1. LaPtSi (#194): linear response in PBEsol electron-phonon coupling λ 1.14 [lab value: LaPtSi (I41md): electron–phonon coupling constant = 0.56 (polycrystal, by McMillan's formula, McMillan formula from Tc and Debye temperature)]
2. In2Li2Zn (#166): DFT-r2SCAN net magnetic moment 0.00 μB per atom
3. Nb2O6Rb3 (#139): linear response in PBEsol electron-phonon coupling λ 0.27
4. Ga3Zr (#139): DFT-r2SCAN phonon-limited resistivity at 300 K along the best direction in r2SCAN 13.50 μΩ cm, ratio of the highest to the lowest resistivity by direction in r2SCAN 1.07, phonon-limited resistivity at 77 K by Ziman's formula in r2SCAN 2.28 μΩ cm, rise of the phonon-limited resistivity with temperature at 300 K in r2SCAN 0.36 % per K, Drude lifetime of the electrons at 300 K in r2SCAN 12.9 fs, plasma energy in r2SCAN 5.25 eV
5. Cd4KP3 (#166): DFT-r2SCAN density 4.92 g/cm³, energy above competing phases -32 meV/atom, cohesive energy 2.22 eV/atom
6. Cs2GeO4Sr (#31): DFT-r2SCAN formation energy -2.16 eV per atom
7. NaBeP (P4/nmm): an optimally tuned hybrid calculated band gap 2.52 eV
8. BrN3Pb (#62): DFT-r2SCAN formation energy -0.03 eV per atom
9. K2O4Pd3 (#166): r²SCAN, of the electrons alone, at long wavelengths refractive index 2.118, birefringence 0.608
10. BaCa2PN (Cc): DFT-r2SCAN (remark: without LO-TO splitting) highest zone-center phonon frequency 424 cm⁻¹
11. AgSe2 (#58): isotropic Eliashberg theory in PBEsol superconducting temperature by isotropic Eliashberg theory 1.4 K
12. BiF5Hg2 (#26): DFT-r2SCAN formation energy -1.94 eV per atom
13. Au2BaGeS4 (#23): r²SCAN+rVV10 volume 24.6 Å³ per atom
14. F4N2O3Ti3 (#38): DFT-r2SCAN largest atomic moment 0.54 μB, magnetisation 0.00 T, size of the spin polarisation at Fermi level 0.0 %, lead of parallel spins over the best other order -33 meV per magnetic atom
15. CdSe2Tl2 (#26): r²SCAN+rVV10 formation energy -0.46 eV per atom
16. Ag3Ba2Ge5 (#132): DFT-r2SCAN volume 23.1 Å³ per atom